First-principles data

Q: What does PBE give for Ta₃WC₄ [C2/m, no. 12] ((001)-plane biaxial strain: -3%)?
A: The lattice parameter along the a axis is 10.11 angstrom, the unit cell dimension b is 3.050 angstrom, the unit-cell parameter c is 5.585 angstrom, the crystal density is 15.20 g/cc, the average nearest-neighbor distance ⟨d_NN⟩ is 2.170 angstrom and the minimum first-shell distance around C is 2.166 angstrom.

Task: estimate the PBEsol result for ordered Hf₀.₅Zr₀.₅O₂ [P4̄m2, no. 115] (under uniaxial strain of -1% in the [001] direction).
Answer: lowest ω_opt(Γ) (< 0 if imaginary) 106.3 1/cm and average ε_∞ 5.389

Task: estimate the PBEsol result for MnFe₂Sn [P4/mmm, no. 123].
Answer: volume 13 Å³/atom

Task: estimate the AM05 result for Ba₂OI₂ [Cmmm, no. 65].
Answer: computed energy band gap 2.6 eV

Task: estimate the GFN1-xTB (tight binding) result for h-boron nitride (under uniaxial strain of +0.8% in the [11̄00] direction) (remark: doubtful).
Answer: hole eff. mass (directional harmonic avg.) 1.257 m0

Q: What does r²SCAN+D4 give for hexagonal La2O3 [P-3m1]?
A: The electron effective mass m* is 1.29 m0.

Q: What does MACE-MPA-0 (machine-learned potential) give for HfZrTiO₆ [P3m1, no. 156] (remark: without LO-TO splitting)?
A: The highest optical phonon frequency at Γ is 632 1/cm.

Q: What does LDA give for MgPb₃O₄ [I4mm, no. 107] ((001)-plane biaxial strain: +1.5%) (remark: doubtful)?
A: The hole eff. mass (directional harmonic avg.) is 4.882 m0.

Q: What does HSE06@PBE give for rubidium germanium iodide [Pm3̄m, no. 221]?
A: The computed energy band gap is 0.8 eV.

Q: What does r²SCAN give for high quartz (silica) (-2.4% biaxial strain in (0001), no Poisson relaxation) (remark: doubtful)?
A: The hole eff. mass (directional harmonic avg.) is 2.255 m0.

Task: estimate the LDA result for Cr₂OSI₂ [Pmm2, no. 25].
Answer: volume 22 Å³/atom

Task: estimate the LDA result for ZnPb₃ [P6₃/mmc, no. 194].
Answer: volume 26 Å³/atom

Task: estimate the PBEsol result for ordered TiSi₀.₅Ge₀.₅ [P6̄m2, no. 187] ((112̄0)-plane biaxial strain: -1%).
Answer: lattice parameter along the a axis 3.464 angstrom, unit-cell parameter c 6.401 angstrom, crystal density 4.841 g/cc, average nearest-neighbor distance ⟨d_NN⟩ 2.558 angstrom, minimum first-shell distance around Ti 2.547 angstrom and maximum first-shell bond length around titanium 2.594 angstrom

Measurements on HfO2 (Fm-3m) find a static permittivity of 22 (single crystal, 298 K, stabilized with 15% yttria).
Q: What does PBE give for cubic HfO2 [Fm-3m]?
A: The static relative permittivity is 41.

Q: What does r²SCAN give for CdSnO2 [P21/m] (at 4 GPa)?
A: The lattice parameter along the a axis is 5.013 angstrom, the unit cell dimension b is 3.411 angstrom, the unit-cell parameter c is 7.675 angstrom, the crystal density is 6.759 g/cc, the average nearest-neighbor distance ⟨d_NN⟩ is 2.099 angstrom and the minimum first-shell distance around O is 2.029 angstrom.

Task: estimate the LDA result for VCoSi [F4̄3m, no. 216] ((001)-plane biaxial strain: +3%).
Answer: E_strain 26.45 meV atom⁻¹ and avg. in-plane stress (+ = tension) 10.88 GPa

Task: estimate the LDA result for In₂GaAlN₄ [P3m1, no. 156] ((0001)-plane biaxial strain: +0.5%).
Answer: electron effective mass m* 0.10 m0

Task: estimate the PBE+D3 result for In₄GaP₃As₂ [R3m, no. 160] ((0001)-plane biaxial strain: -1.2%).
Answer: volume 26 Å³/atom

Task: estimate the PBE result for Fe7Co3Pd3Ni [P4mm] (+2.4% biaxial strain in the (001) plane).
Answer: lattice parameter along the a axis 2.794 angstrom, unit-cell parameter c 22.68 angstrom, crystal density 8.871 g/cc, average nearest-neighbor distance ⟨d_NN⟩ 2.535 angstrom, minimum first-shell distance around Pd 2.677 angstrom and maximum first-shell bond length around palladium 2.794 angstrom

Task: estimate the PBE result for AuIn₂ [R3m, no. 160] (+1.5% axial strain along [0001] at fixed cross-section).
Answer: average DOS within approximately ±0.2 eV of the Fermi level 0.444 states/eV per atom, average Fermi velocity 10.44 10⁵ m/s, E_strain 1.295 meV atom⁻¹ and applied uniaxial stress (σ > 0 for tension) 1.023 GPa

Q: What does PBE give for anti-NiAs-type niobium nitride?
A: The average DOS within approximately ±0.2 eV of the Fermi level is 0.302 states/eV per atom and the average Fermi velocity is 4.321 10⁵ m/s.

As measured, In0.5Ga0.5N (alloy, wurtzite, P63mc) has a band gap of 1.75 eV (film, 295 K, optical absorption).
Task: estimate the GLLB-SC result for ordered In₀.₅Ga₀.₅N [P4̄m2, no. 115] (under uniaxial strain of -2% in the [100] direction).
Answer: computed energy band gap 0.8 eV

Q: What does LDA give for Al3Ir [P63/mmc]?
A: The volume is 14 Å³/atom.

Task: estimate the PBE+D3(BJ) result for ZrTiN₂I₂ [Pmm2, no. 25] (-2.4% axial strain along [100] at fixed cross-section).
Answer: E_strain 7.090 meV atom⁻¹ and applied uniaxial stress (σ > 0 for tension) -4.087 GPa

Task: estimate the PBEsol result for Al₃As₂P [P3m1, no. 156].
Answer: computed energy band gap 1.3 eV

Task: estimate the vdW-DF2 result for ordered MgS₀.₅Se₀.₅ [P4̄m2, no. 115].
Answer: volume 26 Å³/atom

Task: estimate the WC result for ordered Ba₀.₈Sr₀.₂O [I4/mmm, no. 139] (remark: doubtful).
Answer: electron effective mass m* 0.48 m0

Q: What does GFN1-xTB (tight binding) give for Ga₃Al₃NAs₅ [Pmm2, no. 25] ((001)-plane biaxial strain: -0.8%)?
A: The E_strain is 0.798 meV atom⁻¹ and the avg. in-plane stress (+ = tension) is -0.778 GPa.

Q: What does PBE give for rutile-type chromium dioxide (-2.4% biaxial strain in (110), no Poisson relaxation)?
A: The average DOS within approximately ±0.2 eV of the Fermi level is 0.224 states/eV per atom, the spin polarization P close to the Fermi level is 100 % and the maximum atom-resolved spin moment is 2.217 μ_B.

Q: What does PBEsol give for PtCoAl₄ [P4/mmm, no. 123]?
A: The computed energy band gap is 0.0 eV.

Q: What does PBE+SOC give for HgPtAs [P4/nmm, no. 129] (1.5 GPa)?
A: The volume is 19 Å³/atom.

Task: estimate the PBEsol+SOC result for antifluorite K2Se [Fm-3m] (+1.5% biaxial strain in the (001) plane).
Answer: electron effective mass m* 0.32 m0